compound & symmetry & system & functional & remark & result & observed \\
\hline
TiTaGe2Si2 & F222 & (110) surface, 6.3 Å film & DFT (PBEsol) & - & nearest-neighbor distance averaged over all atoms 2.465 angstrom; distance between the top and bottom atomic planes of the slab 5.999 angstrom; smallest interatomic separation 2.389 angstrom & - \\
ordered PbTe$_{0.5}$S$_{0.5}$(110) & No. 123 & 12.6 Å film & LDA (VWN) & - & calculated min. direct gap 0.476 eV & - \\
ordered Zr$_{0.5}$Ti$_{0.5}$Se$_{1.5}$S$_{0.5}$ & No. 38 & - & DFT (PBEsol) & - & cell volume per atom 23 Å³/atom & - \\
Tl$_{3}$AsSe$_{2}$S & No. 8 & - & PET-OMAD-S (machine-learned potential) & - & ΔH$_{f}$ -0.3 eV per atom & - \\
Sc2InGaN4 & P4/mmm & (110) surface, 6.7 Å film & DFT (PBEsol) & - & surface energy 1.0 J m-2 & - \\
sodium metathioborate(010) & No. 14 & 8.2 Å film & DFT (PBEsol) & - & conduction band minimum below the vacuum level 3.0 eV & - \\
rock-salt LiCl & Fm-3m & - & DFT (PBEsol) & - & cell volume per atom 16 Å³/atom & volume = 17.00 Å³/atom (diffraction) \\
CuAlTe2 & I-42d & (110) surface, 6.4 Å film & DFT (PBEsol) & - & nearest-neighbor distance averaged over all atoms 2.549 angstrom; distance between the top and bottom atomic planes of the slab 4.880 angstrom; smallest interatomic separation 2.515 angstrom & - \\
PbSn3O4 & Amm2 & sheet, 2 layers & HSEsol & doubtful & conduction band minimum below the vacuum level 3.9 eV & - \\
Zn$_{3}$Mg$_{4}$O$_{7}$ & No. 12 & N incorporated on the O sublattice (N$_\text{O}$) (site 4 of 4), 1 in 21 & DFT (PBE) & - & a-axis length 9.629 angstrom; cell parameter along the b axis 4.265 angstrom; lattice parameter c 6.797 angstrom; average distance from the impurity site to the 6 nearest atoms 2.120 angstrom; per-atom volume change ΔV/V$_{0}$ 0.206 % & - \\
Cu$_{2}$SrO$_{3}$ & No. 59 & Y incorporated on the Sr sublattice (Y$_\text{Sr}$), 1 in 8 & DFT (PBE) & - & DOS within ~0.4 eV of E$_{F}$ 0.320 states/eV per atom & - \\
1T-hafnium(IV) selenide & No. 164 & Ta incorporated on the Hf sublattice (Ta$_\text{Hf}$), 1 in 9 & DFT (PBEsol) & doubtful & total magnetic moment per cell 0.000 μ_B; maximum atom-resolved spin moment 0.000 μ_B & - \\